Computed values

1. Ti2Pd4Ni2B [I4/mmm]: r²SCAN electronic density of states near the Fermi level (within about 0.2 eV) 1.043 states/eV per atom, spin polarization around the Fermi energy 77.58 %, maximum atom-resolved spin moment 0.889 Bohr magnetons
2. C₁₈H₈B₂N₄O₄ [P1̄], at 2 GPa: r2SCAN+D3(BJ) volume 9.9 A^3/atom; vs experiment: C18H8B2N4O4 (P-1) at ambient pressure: volume = 11.64 Å³/atom (173 K, diffraction)
3. ordered VS₁.₅Te₀.₂₅Se₀.₂₅ [P1]: r2SCAN+D3(BJ) volume 18.8 A^3/atom
4. rutile NbO₂: HISS volume 11.5 A^3/atom; vs experiment: NbO2 (I41/a): volume = 11.72 Å³/atom (diffraction)
5. SrNbSb₂ [R3̄m]: r²SCAN electronic density of states near the Fermi level (within about 0.2 eV) 0.671 states/eV per atom, avg. Fermi velocity vF 3.162 10⁵ m/s
6. rock-salt CdTe [Fm-3m]: rMS-RPBEl volume 28.1 A^3/atom; vs experiment: CdTe (F-43m): volume = 34.01 Å³/atom (diffraction)
7. ZrNbN [P4/nmm]: PET-OMat-S (machine-learned potential) elastic modulus C44 89.83 GPa, Voigt-Reuss-Hill Poisson ratio ν_VRH 0.295, longitudinal wave velocity of the polycrystalline aggregate 6.521 km s⁻¹, transverse acoustic velocity vT in polycrystalline form 3.514 km s⁻¹, Debye temperature (elastic) 477.9 K
8. Sn3O4 [P21/c], +3% biaxial strain in the (100) plane: r2SCAN+rVV10 maximum distance from Sn to its first-shell neighbors 2.136 Å, strain perpendicular to the (100) plane -1.808 %
9. Ba₂ScO₄ [I4/mmm]: TM volume 16.5 A^3/atom
10. UPSe [P4/nmm], +2.4% uniaxial strain along [001]: MACE-MPA-0 (machine-learned potential) strain energy 2.783 meV atom⁻¹, σ (uniaxial, tension positive) 1.795 GPa
11. C₂H₁₂B₂N₂ [P2₁/c], at 2 GPa: TASK theoretical energy gap 8.18 eV
12. Pt₂ZnGe₂ [P3̄m1], at 8 GPa: rVV10 theoretical energy gap 0.00 eV